DFT results

r2SCAN+rVV10 predicts that kagome-staircase Ni3V2O8 has an atomic volume of 10.4 A^3/atom. In experiments on it, the volume is 10.74 Å³/atom (diffraction).
rVV10 gives LiEuPSe4 (Ama2, #40) an atomic volume of 25.7 A^3/atom.
vdW-DF3-opt2 predicts that Laves phase RbBi2 has an atomic volume of 36.4 A^3/atom.
PBEsol gives orthorhombic NaBF4 an atomic volume of 12.2 A^3/atom. Experimentally, NaBF4 (Cmcm) has a volume of 12.11 Å³/atom (diffraction).
PBE0 gives CsHoZnTe3 (Cmcm, #63) (at the r2SCAN+rVV10 geometry) (remark: 4f levels left out) a theoretical Eg^dir of 2.74 eV. As measured, it has a band gap of 2.12 eV (approximate value).
PBE predicts that chalcopyrite AgGaSe2 has an E_form of -0.45 eV per atom. In experiments on it, the formation enthalpy is -0.6203 eV/atom (298 K, EMF).
OFR2 predicts that TlPbI3 (Cmcm, #63) has an atomic volume of 40.0 A^3/atom. As measured, it has a volume of 40.81 Å³/atom (diffraction).
HSE06 gives WCl4 (C2/m, #12) a magnetic moment per atom of 0.00 μ_B/atom.
PBE+D3 predicts that witherite (BaCO3) (Pnma, #62) has an a of 6.433 angstrom, a lattice constant b of 5.334 angstrom and a lattice parameter c of 8.922 angstrom. Experimentally, BaCO3 (Pnma) has a = 5.31 Å (oP20, on the paper's own axes).
revPBE gives ureyite (NaCrSi2O6) an elastic stiffness c33 of 257 GPa, an elastic stiffness c44 of 65.0 GPa and an elastic stiffness c66 of 85.4 GPa.
PET-MAD (a learned potential that was trained on r2SCAN), at its own relaxed structure and not DFT's predicts that Zr5Pb3 (P63/mcm) has an E_form of -0.38 eV per atom. In the lab, it shows a formation enthalpy of -404 kJ/mol (give or take 0.032, by direct synthesis calorimetry).
G0W0 from r2SCAN predicts that spinel Tm2CdS4 (based on the r2SCAN crystal structure) (remark: 4f levels left out) has a theoretical Eg^dir of 2.80 eV. In the lab, it shows a band gap of 2.4 eV (spinel).
HSE06 predicts that Mg3Al2Si3O12 (Ia-3d) has a maximum phonon frequency at Γ with the non-analytical term correction of 1075 cm-1.
r2SCAN+D4 gives A15 Nb3Ge (Pm-3n) a magnetic moment per atom of 0.13 μ_B/atom.
PBE gives β-MgMoO4 an atomic volume of 13.9 A^3/atom. In experiments on it, the volume is 13.23 Å³/atom (293 K, diffraction).
HSE06 predicts that beta-GaS has an ε(0) of 6.9. As measured, it has a static permittivity of 8.63 (average over crystal directions).
QSGW with the vertex predicts that olivine-type BeAl2O4 (based on the r2SCAN crystal structure) has a theoretical bandgap energy of 11.02 eV. In the lab, it shows a band gap of 9.0 eV (approximate value).
r2SCAN+rVV10 predicts that CsBa2SnS4Cl (P21/c) has an a of 9.986 angstrom, a lattice constant b of 8.824 angstrom, a lattice parameter c of 12.534 angstrom and an angle β between lattice vectors a and c of 90.74 °.
PBEsol gives cotunnite-type CaH2 an a of 5.799 angstrom, a lattice constant b of 3.525 angstrom and a lattice parameter c of 6.673 angstrom. As measured, it has a = 5.97, b = 3.602, c = 6.834 Å (150 K, diffraction, on the paper's own axes).
G0W0 from PBE predicts that B1 LiH (based on the r2SCAN crystal structure) has a theoretical bandgap energy of 5.01 eV.
revTPSS gives NiSO4 (Cmcm, #63) an E_form of -1.10 eV per atom. In the lab, it shows a formation enthalpy of -873.2 kJ/mol, or -1.508 eV/atom (orthorhombic, 298 K).
vdW-DF2 gives fluorite-type CoSi2 an atomic volume of 13.7 A^3/atom. Measurements on it find a volume of 12.87 Å³/atom (diffraction).
revPBE predicts that spinel ZnCr2S4 (Fd-3m) has an atomic volume of 18.4 A^3/atom. As measured, it has a volume of 17.72 Å³/atom (diffraction).
HSEsol gives Cr3Ir (Pm-3n, #223) (remark: in its own antiferromagnetic order) a magnetic moment per atom of 0.00 μ_B/atom.
vdW-DF3-opt2 gives delta-NbN a K0 of 323 GPa. Experimentally, it has a bulk modulus of 348 GPa.
HSE06+D3 predicts that AuTeI (P21/c, #14) has an E_form of -0.06 eV per atom.
r²SCAN gives akimotoite (MgSiO3) (R-3, #148) an energy of cohesion of 5.92 eV per atom.
LDA predicts that wolframite-type ZnWO4 has an E_form of -2.25 eV per atom. Measurements on it find a formation enthalpy of -1235 kJ/mol (298 K).
HSE06 gives rocksalt YbTe a maximum phonon frequency at Γ with the non-analytical term correction of 139 cm-1 and a wavenumber of the LO mode at the zone centre of 139 cm-1. When YbTe (Fm-3m) is measured, the zone-centre LO phonon is 145 cm⁻¹ (IR).
PBEsol+U predicts that Ba3NiSb2O9 (P63mc, #186) (based on the r²SCAN + U crystal structure) (remark: on the structure from r²SCAN+U) has a high-frequency relative permittivity of 4.78.
PBE0 gives Mn5Si3-type Zr5Si3 (P63/mcm, #193) a Debye characteristic temperature of 496 K. In experiments on it, the Debye temperature is 434 K (calorimetric, low-temperature specific heat).
LAK predicts that NiO (Fm-3m) (remark: in its own antiferromagnetic order) has a magnetic moment per atom of 0.00 μ_B/atom.